Calculations on LiTiSi2O6 in C2/c with r²SCAN yield a computed smallest valence-to-conduction band separation at the same k-point of 0.50 eV.
With HSE06, we obtain for AsBa3Sb in #14 a computed smallest valence-to-conduction band separation at the same k-point of 1.20 eV and a computed band gap including spin-orbit coupling of 1.10 eV.
Calculations on Li4NpO5 in I4/m with HSE06 yield a computed band gap Eg of 4.19 eV.
With r²SCAN, we obtain for SeTi3 in #63 a mass per unit volume of 5.67 g/cc, a formation energy with respect to competing phases of 3 meV atom⁻¹, a cohesion energy of 4.85 eV/atom and a N(EF) of 0.66 per eV per atom.
With r2SCANh, we obtain for MgCd16Be7O24 in Pm a computed band gap Eg of 1.96 eV.
Calculations on titanite-type AlCaFO4Si with r²SCAN yield a formation energy from the elements of -3.44 eV/atom. As measured, it has a formation enthalpy of -2728 kJ/mol, or -3.534 eV/atom (298.15 K, thermodynamic retrieval using the calorimetric entropy).
With r²SCAN, we obtain for Cu4KS3(0 0 1) in #123 a surface energy per unit area of 0.37 J m⁻².
With r2SCAN+rVV10, we obtain for InKSb4 in #62 a minimum site-exchange energy of two unlike atoms of 0.87 eV.